Relaxed structures from a DFT study of As on O's site in HfO2 (P42/nmc)

They can include metastable forms and reference structures, such as a clean host or a free molecule. Learned potentials proposed many of the starting structures, and made any amorphous part.

A periodic cell (AsHf20O39, charge -1), relaxed in r2SCAN with forces of up to 0.28 eV/Å left:
60
Lattice="3.5764 7.1528 -5.2019 3.5764 7.1528 5.2019 7.1528 -3.5764 -5.2019" pbc="T T T"
O 9.55 2.505 -7.927
O 7.96 4.416 -7.632
Hf 9.696 4.429 -6.498
Hf 6.306 4.399 -6.449
Hf 9.829 7.967 -6.301
O 6.819 6.234 -5.831
O 6.307 2.588 -5.497
O 10.003 2.72 -5.407
O 9.903 6.124 -5.381
O 13.295 9.782 -5.366
O 4.562 4.507 -4.974
O 8.098 4.377 -4.945
O 8.311 8.052 -4.885
O 8.316 0.98 -4.785
O 11.442 8.023 -4.739
Hf 7.919 6.265 -3.993
Hf 7.978 9.861 -3.994
Hf 11.503 9.926 -4.005
Hf 4.487 2.675 -3.938
Hf 8.064 2.76 -3.76
Hf 11.499 6.242 -3.787
Hf 7.894 -0.585 -3.697
Hf 4.201 6.008 -3.652
O 6.2 5.875 -3.068
O 2.682 2.579 -3.005
O 6.238 2.9 -2.959
O 9.785 9.692 -2.883
O 6.229 10.057 -2.892
O 9.885 2.612 -2.805
O 9.658 6.245 -2.799
O 6.188 -0.95 -2.708
O 4.672 1.003 -2.443
O 7.818 8.016 -2.441
O 8.108 4.33 -2.28
O 4.345 4.444 -2.272
O 8.175 11.716 -2.324
O 7.992 0.983 -2.181
O 11.533 7.687 -2.09
O 4.373 7.757 -2.124
Hf 2.774 0.929 -1.62
Hf 6.233 4.493 -1.386
Hf 9.614 8.036 -1.444
Hf 6.381 11.694 -1.35
Hf 2.567 4.484 -1.201
Hf 9.849 4.548 -1.212
Hf 6.148 8.142 -1.225
O 3.193 2.727 -0.489
O 6.438 6.297 -0.468
O 6.366 2.724 -0.327
O 6.306 9.964 -0.335
O 9.82 6.41 -0.155
O 7.999 8.117 0.171
O 4.718 4.544 0.334
O 8.119 4.551 0.252
O 4.689 8.092 0.344
As 1.279 0.892 0.386
Hf 8.061 6.335 1.218
Hf 4.448 6.308 1.284
O 6.295 6.512 2.122
O 4.378 8.091 2.801

A periodic cell (AsHf20O39, charge +1), relaxed in r2SCAN with forces of up to 0.32 eV/Å left:
60
Lattice="3.5764 7.1528 -5.2019 3.5764 7.1528 5.2019 7.1528 -3.5764 -5.2019" pbc="T T T"
O 9.503 2.55 -7.917
O 7.935 4.457 -7.679
Hf 6.26 4.424 -6.503
Hf 9.699 4.408 -6.533
Hf 9.919 7.927 -6.315
O 6.772 6.204 -5.762
O 5.991 2.6 -5.686
O 10.055 2.698 -5.401
O 9.877 6.109 -5.379
O 13.295 9.797 -5.358
O 4.487 4.521 -5.07
O 8.064 4.307 -5.044
O 8.227 8.072 -5.024
O 8.147 1.157 -4.9
O 11.527 7.999 -4.832
As 4.861 8.044 -4.714
Hf 11.474 9.938 -4.065
Hf 4.481 2.618 -4.042
Hf 7.909 6.194 -3.984
Hf 7.883 9.814 -3.946
Hf 7.859 -0.439 -3.801
Hf 11.57 6.291 -3.812
Hf 8.194 2.829 -3.712
Hf 4.111 5.929 -3.693
O 6.263 2.982 -3.15
O 6.123 5.873 -3.119
O 2.68 2.38 -2.997
O 9.758 9.612 -3.03
O 6.152 10.019 -2.88
O 10.031 2.872 -2.753
O 9.76 6.116 -2.814
O 6.262 -0.954 -2.7
O 4.794 1 -2.506
O 7.802 7.914 -2.484
O 4.244 4.336 -2.361
O 8.037 4.475 -2.353
O 8.125 11.649 -2.449
O 8.049 1.081 -2.276
O 4.397 7.72 -2.209
O 11.534 7.714 -2.182
Hf 6.124 4.434 -1.494
Hf 9.619 8.009 -1.482
Hf 3.041 0.945 -1.438
Hf 6.392 11.678 -1.343
Hf 2.512 4.521 -1.216
Hf 9.694 4.536 -1.203
Hf 6.127 8.079 -1.192
O 6.516 2.698 -0.489
O 2.958 2.772 -0.397
O 6.185 6.212 -0.428
O 6.303 9.932 -0.336
O 9.882 6.421 -0.137
O 7.913 7.986 0.139
O 4.694 4.38 0.235
O 8.132 4.594 0.221
O 4.662 8.072 0.468
Hf 4.581 6.162 1.161
Hf 8.086 6.315 1.302
O 6.29 6.544 2.208
O 4.561 8.136 3.773

A periodic cell (AsHf20O39, charge +3), relaxed in r2SCAN with forces of up to 0.31 eV/Å left:
60
Lattice="3.5764 7.1528 -5.2019 3.5764 7.1528 5.2019 7.1528 -3.5764 -5.2019" pbc="T T T"
O 9.449 2.59 -7.832
O 7.982 4.595 -7.615
Hf 6.255 4.44 -6.482
Hf 9.784 4.449 -6.467
O 6.448 6.453 -5.689
O 6.094 2.633 -5.601
O 9.825 6.216 -5.37
O 6.475 -0.977 -5.312
O 9.888 2.727 -5.34
O 13.416 9.946 -5.295
O 4.45 4.473 -4.99
O 7.988 4.468 -5.035
O 8.282 8.134 -5.049
O 8.024 1.072 -4.896
O 11.619 8.074 -4.88
As 5.702 7.524 -4.246
Hf 4.547 2.571 -4.078
Hf 8.133 6.285 -3.985
Hf 11.469 9.98 -4.036
Hf 7.966 9.743 -3.866
Hf 8.046 -0.565 -3.813
Hf 8.102 2.829 -3.816
Hf 11.61 6.295 -3.815
Hf 3.98 5.88 -3.648
O 6.099 6.007 -3.22
O 2.765 2.585 -3.004
O 6.247 2.942 -3.022
O 9.79 9.788 -2.904
O 9.849 2.776 -2.753
O 9.778 6.23 -2.808
O 6.236 9.997 -2.78
O 6.374 -0.939 -2.712
O 4.724 0.96 -2.519
O 8.024 4.566 -2.415
O 7.95 7.944 -2.394
O 8.051 1.002 -2.343
O 4.43 7.803 -2.321
O 8.117 11.801 -2.334
O 4.281 4.446 -2.242
O 11.58 7.735 -2.197
Hf 2.843 1.003 -1.723
Hf 6.2 4.441 -1.425
Hf 9.756 4.497 -1.359
Hf 9.764 7.949 -1.347
Hf 6.344 11.683 -1.295
Hf 6.328 0.847 -1.192
Hf 6.181 8.073 -1.178
Hf 2.545 4.478 -1.122
O 5.94 6.2 -0.476
O 6.398 2.741 -0.377
O 2.435 2.55 -0.255
O 6.314 9.877 -0.293
O 8.011 7.894 0.137
O 7.997 4.606 0.156
O 4.302 4.338 0.328
O 4.504 8.106 0.323
Hf 4.483 6.208 1.221
Hf 8.212 6.241 1.363
O 6.324 6.532 2.104
O 4.46 8.143 3.042

A periodic cell (AsHf20O39, atomic moments summing to 0.7 μB), relaxed in r2SCAN with forces of up to 0.47 eV/Å left:
60
Lattice="3.5764 7.1528 -5.2019 3.5764 7.1528 5.2019 7.1528 -3.5764 -5.2019" pbc="T T T"
O 9.504 2.529 -7.927
O 7.923 4.423 -7.667
Hf 6.266 4.404 -6.474
Hf 9.663 4.405 -6.516
Hf 9.866 7.895 -6.285
O 6.783 6.214 -5.82
O 6.104 2.582 -5.617
O 10.034 2.716 -5.395
O 13.317 9.785 -5.361
O 9.866 6.076 -5.342
O 8.044 4.324 -4.999
O 4.523 4.523 -5.024
O 8.231 8.045 -4.981
O 8.218 1.087 -4.849
O 11.519 7.949 -4.791
As 4.943 8.053 -4.712
Hf 4.494 2.616 -4.051
Hf 11.472 9.885 -4.051
Hf 7.891 6.234 -4.01
Hf 7.913 9.824 -3.985
Hf 7.832 -0.49 -3.764
Hf 8.127 2.793 -3.717
Hf 4.135 5.963 -3.678
Hf 11.497 6.211 -3.709
O 2.718 2.538 -3.06
O 6.237 2.993 -3.087
O 6.158 5.914 -3.077
O 9.757 9.62 -2.982
O 6.171 10.129 -2.97
O 9.958 2.747 -2.767
O 9.631 6.227 -2.793
O 6.208 -0.97 -2.673
O 4.742 1.01 -2.484
O 7.769 8.007 -2.484
O 8.152 11.686 -2.394
O 8.076 4.398 -2.303
O 4.295 4.45 -2.293
O 7.987 1.045 -2.232
O 4.358 7.724 -2.139
O 11.513 7.703 -2.124
Hf 2.9 0.961 -1.54
Hf 9.58 8.002 -1.471
Hf 6.162 4.439 -1.439
Hf 6.381 11.661 -1.361
Hf 2.527 4.521 -1.221
Hf 9.772 4.501 -1.223
Hf 6.124 8.043 -1.207
O 3.105 2.769 -0.501
O 6.437 2.673 -0.425
O 6.29 6.218 -0.408
O 6.434 9.896 -0.439
O 9.887 6.374 -0.133
O 7.98 7.981 0.137
O 8.13 4.537 0.235
O 4.719 4.454 0.298
O 4.708 8.088 0.434
Hf 4.53 6.219 1.226
Hf 8.068 6.273 1.267
O 6.3 6.538 2.164
O 4.453 8.246 3.107

A periodic cell (AsHf20O39, charge +2, atomic moments summing to 0.7 μB), relaxed in r2SCAN with forces of up to 0.33 eV/Å left:
60
Lattice="3.5764 7.1528 -5.2019 3.5764 7.1528 5.2019 7.1528 -3.5764 -5.2019" pbc="T T T"
O 9.524 2.532 -7.88
O 7.95 4.464 -7.69
Hf 6.254 4.433 -6.509
Hf 9.705 4.417 -6.521
Hf 9.939 7.956 -6.319
O 5.973 2.611 -5.697
O 6.751 6.221 -5.747
O 10.027 2.703 -5.369
O 9.892 6.147 -5.38
O 13.385 9.886 -5.302
O 8.064 4.332 -5.06
O 4.503 4.546 -5.054
O 8.211 8.097 -5.051
O 8.11 1.181 -4.928
O 11.616 8.033 -4.867
As 4.892 8.098 -4.727
Hf 4.499 2.616 -4.063
Hf 7.937 6.203 -3.989
Hf 11.508 9.956 -4.043
Hf 7.877 9.799 -3.891
Hf 7.869 -0.395 -3.793
Hf 11.608 6.309 -3.834
Hf 8.216 2.846 -3.736
Hf 4.166 5.937 -3.624
O 6.278 2.977 -3.15
O 6.147 5.89 -3.098
O 2.696 2.355 -2.988
O 9.778 9.609 -3.031
O 6.116 9.92 -2.851
O 9.789 6.119 -2.827
O 6.284 -0.964 -2.706
O 10.033 2.888 -2.731
O 4.821 0.988 -2.526
O 7.831 7.911 -2.487
O 8.099 11.625 -2.454
O 4.246 4.309 -2.367
O 8.036 4.495 -2.387
O 8.077 1.102 -2.285
O 4.39 7.683 -2.209
O 11.566 7.697 -2.19
Hf 3.075 0.905 -1.502
Hf 6.142 4.419 -1.496
Hf 9.657 8.012 -1.477
Hf 9.675 4.566 -1.253
Hf 6.39 11.72 -1.28
Hf 2.533 4.504 -1.181
Hf 6.139 8.076 -1.188
O 6.523 2.709 -0.463
O 6.126 6.181 -0.422
O 2.776 2.668 -0.297
O 6.324 9.934 -0.323
O 9.893 6.401 -0.134
O 7.907 7.963 0.13
O 4.55 4.338 0.195
O 8.116 4.596 0.186
O 4.655 8.072 0.464
Hf 4.573 6.149 1.144
Hf 8.11 6.3 1.294
O 6.293 6.522 2.205
O 4.569 8.097 3.825

A periodic cell (AsHf20O39, charge +5), relaxed in r2SCAN with forces of up to 0.11 eV/Å left:
60
Lattice="3.5764 7.1528 -5.2019 3.5764 7.1528 5.2019 7.1528 -3.5764 -5.2019" pbc="T T T"
O 9.671 2.577 -7.841
O 8.048 4.583 -7.548
Hf 6.249 4.496 -6.459
Hf 9.828 4.55 -6.442
O 6.033 6.461 -5.764
O 6.233 2.674 -5.384
O 9.808 2.759 -5.347
O 9.771 6.423 -5.319
O 13.658 10.07 -5.25
O 7.941 4.577 -4.966
O 11.789 8.171 -4.971
O 8.053 0.986 -4.927
O 4.501 4.48 -4.916
O 7.656 8.083 -4.859
As 5.939 7.949 -4.421
Hf 4.565 2.587 -4.019
Hf 8.03 2.808 -3.933
Hf 11.614 6.361 -3.94
Hf 7.952 -0.702 -3.841
Hf 8.236 6.249 -3.801
Hf 11.593 9.865 -3.805
Hf 8.213 9.89 -3.716
Hf 4.235 6.056 -3.637
O 6.26 6.584 -3.16
O 2.72 2.613 -3.099
O 6.247 9.407 -3.14
O 6.266 -0.861 -2.734
O 6.352 2.672 -2.74
O 9.695 2.71 -2.709
O 9.902 6.199 -2.738
O 9.925 9.904 -2.674
O 4.616 0.931 -2.463
O 7.912 4.663 -2.369
O 4.335 7.932 -2.359
O 8.019 11.585 -2.362
O 8.19 0.694 -2.331
O 4.444 4.475 -2.324
O 11.588 7.939 -2.349
O 8.169 8.034 -2.344
Hf 2.704 0.901 -1.903
Hf 6.393 0.897 -1.399
Hf 9.725 4.476 -1.422
Hf 6.232 8.034 -1.295
Hf 6.175 4.299 -1.172
Hf 2.602 4.47 -1.2
Hf 9.864 7.99 -1.238
Hf 6.362 11.81 -1.14
O 2.212 2.479 -0.535
O 5.945 6.176 -0.488
O 6.391 9.876 -0.475
O 6.115 2.524 -0.072
O 9.977 6.109 -0.108
O 7.915 4.408 0.204
O 8.024 7.908 0.189
O 4.461 8.16 0.197
O 4.25 4.335 0.273
Hf 4.377 6.305 1.192
Hf 8.144 6.159 1.306
O 6.26 6.335 2.066
O 4.362 7.951 2.734

A periodic cell (AsHf20O39, charge +4, atomic moments summing to 0.8 μB), relaxed in r2SCAN with forces of up to 0.56 eV/Å left:
60
Lattice="3.5764 7.1528 -5.2019 3.5764 7.1528 5.2019 7.1528 -3.5764 -5.2019" pbc="T T T"
O 9.649 2.59 -7.861
O 8.028 4.542 -7.583
Hf 6.237 4.487 -6.519
Hf 9.819 4.514 -6.448
O 6.027 6.308 -5.725
O 6.205 2.722 -5.418
O 9.878 6.337 -5.385
O 9.81 2.747 -5.323
O 13.603 10.051 -5.263
O 7.987 4.58 -4.998
O 8.021 8.08 -4.989
O 7.993 1.073 -4.938
O 4.355 4.415 -4.886
O 11.748 8.174 -4.948
As 5.803 7.932 -4.416
Hf 4.584 2.572 -3.974
Hf 11.685 6.346 -3.953
Hf 7.928 -0.602 -3.891
Hf 8.019 2.863 -3.914
Hf 8.255 6.296 -3.898
Hf 11.596 9.912 -3.859
Hf 8.204 9.838 -3.813
Hf 4.203 6.033 -3.665
O 6.259 6.595 -3.207
O 6.198 9.355 -3.19
O 2.756 2.545 -3.054
O 6.274 -0.935 -2.784
O 6.306 2.681 -2.769
O 9.901 6.184 -2.806
O 9.705 2.727 -2.714
O 9.903 9.843 -2.746
O 4.61 0.861 -2.465
O 7.912 4.652 -2.411
O 8.133 8.03 -2.355
O 8.134 0.74 -2.33
O 4.446 4.517 -2.29
O 11.606 7.909 -2.342
O 7.971 11.517 -2.341
O 4.374 7.802 -2.23
Hf 2.734 0.905 -1.709
Hf 9.719 4.518 -1.405
Hf 6.321 0.895 -1.323
Hf 6.238 8.019 -1.278
Hf 9.868 8.039 -1.283
Hf 6.204 4.362 -1.205
Hf 2.602 4.521 -1.186
Hf 6.309 11.801 -1.14
O 2.226 2.639 -0.494
O 6.184 9.862 -0.478
O 6.101 6.193 -0.43
O 9.976 6.184 -0.164
O 6.22 2.636 -0.126
O 7.99 4.46 0.176
O 8.034 7.963 0.187
O 4.308 4.377 0.295
O 4.464 8.085 0.321
Hf 8.1 6.203 1.296
Hf 4.368 6.302 1.29
O 6.251 6.31 2.148
O 4.402 7.93 2.919

A periodic cell (AsHf20O39, charge +7), relaxed in r2SCAN with forces of up to 0.33 eV/Å left:
60
Lattice="3.5764 7.1528 -5.2019 3.5764 7.1528 5.2019 7.1528 -3.5764 -5.2019" pbc="T T T"
O 9.835 2.665 -7.815
O 9.896 6.183 -7.785
O 8.035 4.515 -7.548
Hf 6.185 4.42 -6.512
Hf 9.627 4.603 -6.287
O 5.726 6.669 -5.518
O 6.266 2.624 -5.322
O 9.788 2.778 -5.307
O 13.533 9.918 -5.29
O 9.754 6.414 -5.198
O 8.153 0.976 -5.061
O 4.536 4.385 -5.032
O 7.933 4.617 -4.963
O 11.702 8.142 -5.037
O 7.717 8.064 -4.783
As 6.009 8.033 -4.306
Hf 11.707 6.296 -4.025
Hf 7.863 -0.636 -3.872
Hf 4.62 2.615 -3.886
Hf 8.051 2.742 -3.917
O 4.276 8.028 -3.874
Hf 4.296 5.961 -3.824
Hf 11.679 9.839 -3.809
Hf 8.28 6.284 -3.669
Hf 8.233 9.902 -3.712
O 6.2 9.377 -3.068
O 6.202 6.718 -3.043
O 2.751 2.685 -2.906
O 6.362 2.66 -2.68
O 9.724 2.782 -2.693
O 9.938 9.927 -2.653
O 9.977 6.202 -2.647
O 11.663 8.029 -2.455
O 8.141 0.816 -2.43
O 4.611 0.85 -2.375
O 4.543 4.475 -2.396
O 7.956 11.526 -2.403
O 7.916 4.701 -2.327
O 8.223 8.043 -2.268
Hf 2.665 0.849 -1.883
Hf 9.694 4.487 -1.358
Hf 6.398 0.897 -1.315
Hf 2.675 4.565 -1.302
Hf 9.999 8.016 -1.278
Hf 6.278 11.774 -1.207
Hf 6.191 4.3 -1.135
Hf 6.437 8.026 -1.121
O 2.061 2.175 -0.341
O 6.017 6.158 -0.332
O 6.249 9.888 -0.343
O 9.858 6.263 -0.059
O 4.446 8.133 -0.129
O 6.146 2.565 -0.025
O 4.215 4.298 0.197
O 8.015 4.414 0.21
O 7.869 7.952 0.34
Hf 4.393 6.31 1.137
Hf 8.142 6.127 1.4
O 6.236 6.171 2.286
O 4.433 7.992 2.463

A periodic cell (AsHf20O39, charge +6, atomic moments summing to 0.9 μB), relaxed in r2SCAN with forces of up to 0.15 eV/Å left:
60
Lattice="3.5764 7.1528 -5.2019 3.5764 7.1528 5.2019 7.1528 -3.5764 -5.2019" pbc="T T T"
O 9.886 2.843 -7.828
O 9.93 6.087 -7.823
O 7.943 4.58 -7.48
Hf 6.15 4.431 -6.43
Hf 9.608 4.536 -6.305
O 5.785 6.307 -5.632
O 6.22 2.679 -5.306
O 9.769 2.718 -5.306
O 13.475 9.896 -5.301
O 9.777 6.356 -5.237
O 8.038 1.039 -5.01
O 4.324 4.288 -4.962
O 11.662 8.144 -4.98
O 7.99 4.578 -4.897
O 7.912 8.053 -4.779
As 6.071 8.045 -4.396
O 4.272 8.041 -4.257
Hf 11.706 6.279 -4.034
Hf 7.866 -0.627 -3.914
Hf 8.058 2.752 -3.861
Hf 4.281 5.957 -3.869
Hf 4.648 2.584 -3.822
Hf 11.709 9.854 -3.787
Hf 8.309 6.275 -3.678
Hf 8.271 9.895 -3.713
O 2.75 2.52 -3.056
O 6.162 6.739 -3.107
O 6.178 9.355 -3.14
O 9.739 2.733 -2.701
O 10.002 6.286 -2.674
O 9.965 9.852 -2.661
O 6.365 2.686 -2.649
O 8.095 0.801 -2.411
O 4.498 4.466 -2.366
O 11.765 8.07 -2.414
O 4.632 0.815 -2.343
O 7.967 4.713 -2.283
O 7.965 11.471 -2.348
O 8.195 8.046 -2.246
Hf 2.661 0.845 -1.802
Hf 9.756 4.512 -1.289
Hf 10.024 8.065 -1.308
Hf 6.383 0.886 -1.244
Hf 2.698 4.513 -1.198
Hf 6.244 11.749 -1.216
Hf 6.212 4.327 -1.132
Hf 6.444 8.016 -1.134
O 2.218 2.563 -0.482
O 6.016 9.855 -0.508
O 6.015 6.178 -0.418
O 9.839 6.303 -0.093
O 6.178 2.604 -0.035
O 4.401 8.064 0.025
O 4.306 4.357 0.275
O 8.014 4.445 0.274
O 7.868 7.988 0.332
Hf 4.381 6.325 1.197
Hf 8.14 6.166 1.411
O 6.221 6.302 2.16
O 4.366 7.983 2.699

A periodic cell (AsHf20O39, charge -1), relaxed in r2SCAN with forces of up to 0.50 eV/Å left:
60
Lattice="3.5764 7.1528 -5.2019 3.5764 7.1528 5.2019 7.1528 -3.5764 -5.2019" pbc="T T T"
O 9.741 2.47 -8.038
O 8.245 4.546 -7.621
Hf 6.448 4.511 -6.642
Hf 9.904 4.325 -6.395
O 9.667 6.217 -5.697
O 9.912 2.516 -5.471
O 6.091 2.831 -5.477
O 6.377 6.151 -5.44
O 7.936 0.966 -5.015
O 8.103 4.365 -5.015
O 8.022 8.015 -4.99
O 11.446 7.965 -4.892
O 4.145 4.503 -4.709
Hf 8.029 6.213 -4.033
Hf 8.146 9.756 -3.966
Hf 11.633 9.838 -4.041
Hf 11.648 6.217 -3.895
Hf 8.31 -0.557 -3.77
Hf 4.454 2.661 -3.821
Hf 8.028 2.729 -3.838
Hf 4.542 6.05 -3.532
O 6.368 -0.548 -3.084
O 9.775 5.965 -3.118
O 9.852 2.799 -2.969
O 6.24 2.506 -2.934
O 2.659 2.736 -2.803
O 9.885 9.919 -2.844
O 6.378 6.21 -2.741
O 6.451 9.94 -2.727
O 7.882 4.299 -2.379
O 8.096 8.076 -2.449
O 4.437 0.964 -2.344
O 8.168 0.966 -2.302
O 11.441 7.842 -2.314
O 4.489 4.407 -2.115
O 4.531 7.908 -2.134
O 8.101 11.915 -2.088
Hf 9.769 4.476 -1.589
Hf 6.28 0.869 -1.393
Hf 2.507 4.412 -1.373
Hf 2.685 0.827 -1.276
Hf 6.362 8.075 -1.297
Hf 9.738 8.167 -1.242
Hf 6.34 11.641 -1.162
Hf 6.273 4.542 -1.099
O 9.302 6.312 -0.622
O 9.323 2.683 -0.479
O 6.222 2.628 -0.295
O 2.8 2.798 -0.154
O 6.192 6.389 -0.197
O 6.123 9.799 -0.213
O 7.989 8.15 0.246
As 0.586 0.906 0.334
O 7.784 4.509 0.34
O 4.278 8.042 0.333
O 4.749 4.471 0.52
Hf 8.166 6.297 1.235
Hf 4.559 6.29 1.372
O 6.386 6.281 2.374
O 4.563 8.028 2.782

A periodic cell (AsHf20O39, charge -1), relaxed in r2SCAN with forces of up to 0.37 eV/Å left:
60
Lattice="3.5764 7.1528 -5.2019 3.5764 7.1528 5.2019 7.1528 -3.5764 -5.2019" pbc="T T T"
O 9.652 2.509 -7.997
O 8.248 4.588 -7.669
Hf 6.458 4.5 -6.691
Hf 9.882 4.331 -6.401
O 9.678 6.236 -5.727
O 6.559 6.166 -5.62
O 10.024 2.52 -5.452
O 5.998 2.869 -5.527
O 8.052 8.084 -5.06
O 7.911 1.068 -5.042
O 8.133 4.331 -5.038
O 11.488 7.986 -4.913
O 4.143 4.569 -4.716
Hf 8.029 6.267 -4.099
Hf 11.601 9.885 -4.108
Hf 8.115 9.791 -3.983
Hf 4.475 2.703 -3.883
Hf 11.658 6.246 -3.902
Hf 8.329 -0.493 -3.831
Hf 8.077 2.768 -3.782
Hf 4.448 6.081 -3.459
O 9.772 5.935 -3.177
O 6.422 -0.576 -3.118
O 6.245 2.632 -2.941
O 9.906 2.766 -2.94
O 6.357 6.073 -2.886
O 9.899 9.867 -2.859
O 2.688 2.718 -2.802
O 6.427 9.955 -2.718
O 8.05 8.034 -2.491
O 4.524 0.964 -2.438
O 8.174 1.015 -2.319
O 7.974 4.288 -2.341
O 11.415 7.752 -2.309
O 4.501 7.838 -2.165
O 4.441 4.424 -2.098
O 8.134 11.909 -2.125
Hf 9.844 4.516 -1.57
Hf 2.751 0.781 -1.456
Hf 6.303 0.884 -1.408
Hf 2.47 4.431 -1.385
Hf 6.312 8.135 -1.299
Hf 9.709 8.203 -1.283
Hf 6.29 4.53 -1.184
Hf 6.372 11.699 -1.189
O 9.399 6.328 -0.615
O 9.399 2.733 -0.449
O 6.29 2.633 -0.322
O 6.207 6.396 -0.325
O 6.177 9.851 -0.212
O 2.834 2.965 -0.082
O 7.994 8.157 0.198
As 0.83 0.908 0.272
O 7.808 4.55 0.288
O 4.363 8.092 0.252
O 4.898 4.474 0.533
Hf 8.21 6.318 1.193
Hf 4.56 6.302 1.277
O 6.395 6.345 2.263
O 4.571 8.033 2.701

A periodic cell (AsHf20O39, charge +3), relaxed in r2SCAN with forces of up to 0.31 eV/Å left:
60
Lattice="3.5764 7.1528 -5.2019 3.5764 7.1528 5.2019 7.1528 -3.5764 -5.2019" pbc="T T T"
O 9.514 2.511 -7.826
O 7.943 4.463 -7.707
Hf 6.216 4.419 -6.541
Hf 9.687 4.442 -6.502
O 6.759 6.188 -5.767
O 5.953 2.617 -5.68
O 9.925 6.212 -5.396
O 9.977 2.712 -5.322
O 13.519 10.054 -5.179
O 8.07 4.341 -5.059
O 8.192 8.119 -5.093
O 8.068 1.175 -4.953
O 4.514 4.597 -5.016
O 11.723 8.122 -4.887
Hf 4.503 2.632 -4.086
Hf 7.967 6.223 -4.015
Hf 11.523 10.01 -4.014
Hf 11.646 6.339 -3.882
Hf 7.804 -0.374 -3.76
Hf 7.87 9.742 -3.835
Hf 8.232 2.841 -3.747
Hf 4.214 6.025 -3.538
O 6.29 2.92 -3.114
O 6.183 5.953 -3.084
O 2.723 2.369 -2.995
O 5.994 9.543 -2.98
O 9.79 9.646 -3.006
O 9.823 6.104 -2.853
O 6.256 -1.006 -2.716
O 10.011 2.873 -2.657
O 4.839 0.948 -2.573
O 7.904 7.896 -2.475
O 4.264 4.364 -2.37
O 8.04 4.502 -2.428
O 8.007 11.552 -2.433
O 8.139 1.049 -2.286
O 4.34 7.639 -2.173
O 11.58 7.674 -2.211
Hf 3.094 0.808 -1.605
Hf 6.19 4.427 -1.507
Hf 9.705 8.024 -1.47
Hf 9.688 4.624 -1.296
Hf 2.536 4.522 -1.177
Hf 6.131 8.085 -1.224
Hf 6.365 0.861 -1.139
Hf 6.393 11.88 -1.138
O 6.499 2.73 -0.42
O 6.008 6.143 -0.427
O 6.315 9.965 -0.398
O 2.582 2.519 -0.251
O 9.873 6.41 -0.128
O 8.067 4.613 0.117
O 7.841 7.954 0.13
O 4.338 4.255 0.198
As 1.484 1.115 0.379
O 4.642 8.066 0.478
Hf 4.528 6.111 1.116
Hf 8.107 6.282 1.273
O 6.265 6.451 2.188
O 4.577 8.073 3.78
